Computed values

rhombohedral KNa₄AuSb₂ (R3̄m, No. 166) / r2SCAN meta-GGA / mean electron effective mass 0.53 electron masses
cubic Na₂WO₄ (Fd3̄m, No. 227), uniaxially strained by -3% along [111] / r2SCAN meta-GGA (remark: doubtful) / mean electron effective mass 4.90 electron masses
cubic BaSrNb₂O₆ (Fm3̄m, No. 225) / DFT-LDA / elastic Debye temperature 544.8 K
LiWO3 (R-3c), on the lattice of LiOsO3 / r2SCAN+D3(BJ) / density of states within about 0.2 eV of the Fermi level 0.300 states/eV per atom
rhombohedral ordered Ga₁.₅Al₀.₅O₃ (R3, No. 146), +1.5% biaxial strain parallel to (0001) / DFT (PBE) / mean electron effective mass 0.25 electron masses
rhombohedral LiNbO₃ (R3c, No. 161), ε = -1.5% along [112̄0], all other strain components zero / PET-OMAD-S (machine-learned potential) / lowest optical phonon at the zone centre (negative if imaginary) 152.9 cm⁻¹
tetragonal ZnIn₂Se₄ (I4̄, No. 82), +0.75% biaxial strain parallel to (001) / PET-OMAD-S (machine-learned potential) / volume 26.6 Å³ per atom [experimental value: unstrained ZnIn2Se4 (I-4): volume 26.60 Å³/atom (diffraction)]
TaWTiN3 (P-6) / MACE-MPA-0 (machine-learned potential) / bulk modulus 291 GPa
tetragonal Mg₂CdZnO₄ (P4mm, No. 99) / DFT (PBE) / hole mass (harmonic mean over directions) 0.745 m_e
rhombohedral ordered In₁.₅Ga₀.₅O₃ (R3̄, No. 148), ordered R3̄ structure with 50% unlike-atom pairs / DFT (PBEsol) / energy relative to the R3 order 7.210 meV/atom
C15 CaAl₂, 1 GPa / DFT (PBE) / theoretical band gap 0.00 eV
monoclinic YLuTa₂O₈ (P2, No. 3) / r2SCAN meta-GGA / hole mass (harmonic mean over directions) 1.998 m_e
Ba2ScTaO6 (P4/mmm) / DFT-LDA / theoretical band gap 1.03 eV [experimental value: Ba2ScTaO6 (Fm-3m): band gap 4.66 eV (powder, diffuse reflectance)]
LiMnSbO4 (P4322) / r2SCAN meta-GGA / largest spin moment on one atom 4.490 μB
monoclinic WMo₃S₅Se₃ (Pm, No. 6), +2.25% shear deformation between [010] and [001] / PBE+D3(BJ) / energy relative to the unstrained cell 0.617 meV/atom / shear stress 0.472 GPa
Ni (Im-3m), at 2.5 GPa / DFT-LDA / density of states within about 0.2 eV of the Fermi level 1.804 states/eV per atom / mean Fermi velocity 2.952 10⁵ m/s